First-principles data

SrC2N2Se2 (space group C2/c) (on the lattice of SrC2N2S2) was studied in HSE06@PBE, where its calculated bandgap equals 4.19 eV.
Within r2SCAN, PdPt3Ge2Si2 (space group Pm) (+2.4% isotropic strain within the (001) plane) is found to have a calculated bandgap of 0.00 eV.
Within PBE, TiTa (space group Cmmm) (+1% isotropic strain within the (010) plane) is found to have a calculated bandgap of 0.00 eV.
Within PBE+D3(BJ), ordered ZnSe0.5S0.5 (space group P-4m2) (biaxially strained by +2% in the (001) plane, cell otherwise fixed) is found to have a calculated bandgap of 1.51 eV.
Sr4Cd4Pb3Te3 (space group Cm) (-4.5% isotropic strain within the (001) plane) was studied in PBE, where its calculated bandgap equals 0.00 eV.
Measurements on unstrained Hg3AsSe4I (P63mc) find a band gap of 2.13 eV (optical absorption). Within HSE06@PBE, Hg3AsSe4I (space group P63mc) (+3.38% [1-100]/[11-20] shear strain) is found to have a calculated bandgap of 1.86 eV.
Within HSEsol, a two-dimensional (2D) nanosheet of ordered In0.5Ga0.5Te is found to have a calculated bandgap of 2.09 eV.
Within GW (G₀W₀@LDA), ordered Hf0.5Zr0.5O2 (space group Cmmm) is found to have a calculated bandgap of 5.49 eV.
Within HSE06@PBE, Ag2Ge2O3 (space group R-3m) (at p = 3 GPa) is found to have a calculated bandgap of 2.13 eV.
Within RPBE, a two-dimensional (2D) nanosheet of InBiSb4Se6Te3 is found to have a calculated bandgap of 0.70 eV.
In2AlP2Sb (space group Imm2) (uniaxial strain ε = +1% along [001]) was studied in WC, where its calculated bandgap equals 0.18 eV.
In3Ga2AlSb6 (space group P3m1) was studied in PBE, where its calculated bandgap equals 0.00 eV.
Experimentally, unstrained CaAl2Si2 (CaAl2Si2 type, P-3m1) has a band gap of 0 eV (a metal, no gap). Within r2SCAN, CaAl2Si2 (space group P-3m1) (biaxially strained by +3% in the (0001) plane, cell otherwise fixed) is found to have a calculated bandgap of 0.00 eV.
Within LDA, Ag3Cu3Sn2 (space group Pm) (biaxially strained by +2.4% in the (001) plane, cell otherwise fixed) is found to have a calculated bandgap of 0.00 eV.
Within PBE, CuAu-ordered Al0.5In0.5As (space group P-4m2) (-1.2% isotropic strain within the (001) plane) is found to have a calculated bandgap of 0.74 eV.
Hf2TiSiO8 (space group I-4m2) (uniaxial strain ε = -2.4% along [110]) was studied in GLLB-SC, where its calculated bandgap equals 6.38 eV.
GeC (space group P63/mmc) (started as P63/mmc) was studied in HSE06, where its calculated bandgap equals 1.67 eV.
When Hf3S5Se (alloy, P-3m1) is measured, the band gap is 1.73 eV (300 K, optical absorption edge). Within LDA, Hf3S5Se (space group P3m1) is found to have a calculated bandgap of 0.32 eV.
InAlPAs (space group R3m) (+1% isotropic strain within the (10-10) plane) was studied in HSE06@PBE, where its calculated bandgap equals 1.32 eV.
Within rSCAN, CaCdZnSb2 (space group P3m1) (biaxially strained by +2% in the (0001) plane, cell otherwise fixed) (remark: doubtful: so small a gap may close between the k-points) is found to have a calculated bandgap of 0.04 eV.
Ba2InSbO6 (space group R-3) (at the lattice parameters of Ba2BiSbO6) was studied in HSE06@PBE, where its calculated bandgap equals 1.21 eV.
Within HSE06@PBE, ordered Mg0.5Zn0.5Se (space group P3m1) is found to have a calculated bandgap of 2.48 eV.
Within PBEsol, BaAl2ZrO6 (space group P4/mmm) (at p = 2.5 GPa) is found to have a calculated bandgap of 1.68 eV.
As measured, unstrained Cu2O (cuprite, simple cubic, Pn-3m) has a band gap of 2.12 eV (300 K, time-resolved two-photon photoemission). Within LAK, cuprite (Cu2O) (-1.2% isotropic strain within the (111) plane) is found to have a calculated bandgap of 0.82 eV.